Computed values

* Cd$_2$Zn$_2$S$_3$Se (P3m1), +1.5% uniaxial deformation along [0001]: Stillinger-Weber (force field) volume 23.3 A^3/atom
* PtSi (Pmmn), at a pressure of 8 GPa: PBE volume 14.3 A^3/atom [experiment: PtSi (Pnma) at ambient pressure: volume 14.95 Å³/atom (diffraction)]
* B1 AlN, -3% biaxial strain parallel to (110): MEAM (force field) volume 8.1 A^3/atom [experiment: unstrained AlN (P63mc): volume 10.43 Å³/atom (diffraction)]
* TaGe (F-43m): PBEsol volume 24.2 A^3/atom
* ordered Ga$_{0.8}$Al$_{0.2}$P (Cm): PBE volume 20.9 A^3/atom
* Hf$_2$WTi$_2$C$_5$ (R3m), +0.75% uniaxial deformation along [1$\bar{1}$00]: PBEsol volume 10.9 A^3/atom
* CuIn2SnO6 (P-6m2): r²SCAN volume 12.6 A^3/atom
* orthorhombic perovskite BaTiO$_3$, +1.5% biaxial strain parallel to (010): PBEsol volume 13.0 A^3/atom [experiment: unstrained BaTiO3 (Amm2): volume 12.87 Å³/atom (diffraction)]